Calculated properties

Within LDA, CdSiAs2 (P3m1) (at 1 GPa) is found to have a mean atomic volume of 23.3 Å³ per atom.

Within SevenNet-l3i5 (machine-learned potential), YbPdBi (F-43m) is found to have a mean atomic volume of 25.9 Å³ per atom.

hexagonal Cd3B2Sn3C2 (#187) (+0.8% biaxial strain in the (0001) plane) was studied in SevenNet-l3i5 (machine-learned potential), where its mean atomic volume equals 18.4 Å³ per atom.

trigonal PbGe2SeTe2 (#156) was studied in MACE-MPA-0 (machine-learned potential), where its mean atomic volume equals 29.3 Å³ per atom.

rhombohedral ordered TiTa0.5Nb0.5Co4 (#160) was studied in r²SCAN, where its mean atomic volume equals 12.2 Å³ per atom.

monoclinic CdPbO2 (#11) was studied in PBE+D3(BJ), where its mean atomic volume equals 19.1 Å³ per atom.

InGaNAs (R3m) was studied in PET-OMat-S (machine-learned potential), where its mean atomic volume equals 19.5 Å³ per atom.

rhombohedral GaAlNSb (#160) was studied in r²SCAN+rVV10, where its mean atomic volume equals 18.5 Å³ per atom.

Within r²SCAN, monoclinic Ti2PdNiSi4 (#6) (at 3 GPa) is found to have a mean atomic volume of 13.8 Å³ per atom.

Within r²SCAN, rhombohedral ordered MgSe0.5Te0.5 (#160) is found to have a mean atomic volume of 29.8 Å³ per atom.

tetragonal Ge3C (#115) was studied in GFN1-xTB (tight binding), where its mean atomic volume equals 18.3 Å³ per atom.

Within SevenNet-l3i5 (machine-learned potential), LaAgO2 (P63/mmc) (at 10 GPa) is found to have a mean atomic volume of 18.1 Å³ per atom.

L10 AuCu (at 3 GPa) was studied in PBE, where its mean atomic volume equals 14.7 Å³ per atom. In experiments on AuCu (P4/mmm) at ambient pressure, the volume is 14.39 Å³/atom (diffraction).

InGa4AlSb6 (Cm) (+3% biaxial strain in the (001) plane) was studied in LDA, where its mean atomic volume equals 29.9 Å³ per atom.

Within PBE, rhombohedral ordered In0.5GaAl0.5Se3 (#146) is found to have a mean atomic volume of 23.1 Å³ per atom.

Within PBE, cubic PtSi (#221) is found to have a mean atomic volume of 14.6 Å³ per atom. In the lab, PtSi (Pnma) shows a volume of 14.95 Å³/atom (diffraction).

Within PBE, rhombohedral ordered Na0.5Li0.5Ta0.5Nb0.5O3 (#146) is found to have a mean atomic volume of 11.7 Å³ per atom.

R8 Si was studied in spline MEAM (force field) (remark: doubtful), where its mean atomic volume equals 17.2 Å³ per atom. Experimentally, Si (Fd-3m) has a volume of 20.02 Å³/atom (298 K, diffraction).

orthorhombic MgAg2 (#63) was studied in PET-OMAD-S (machine-learned potential), where its mean atomic volume equals 17.2 Å³ per atom.

hexagonal InN (#194) was studied in PET-OMat-S (machine-learned potential), where its mean atomic volume equals 13.5 Å³ per atom. In the lab, InN (P63mc) shows a volume of 15.39 Å³/atom (diffraction).

Within Tersoff (force field), Ge3Si2 (R-3m) (-1.2% biaxial strain in the (0001) plane) is found to have a mean atomic volume of 21.1 Å³ per atom.

Within PBE, tetragonal Mn2GaAl2Pb (#99) is found to have a mean atomic volume of 17.0 Å³ per atom.

Within PBEsol, orthorhombic ordered Hf0.5Zr0.5GeN2 (#25) is found to have a mean atomic volume of 12.4 Å³ per atom.

Within PBEsol, pyrite-type SnO2 (#205) is found to have a mean atomic volume of 11.2 Å³ per atom. When SnO2 (P42/mnm) is measured, the volume is 11.91 Å³/atom (diffraction).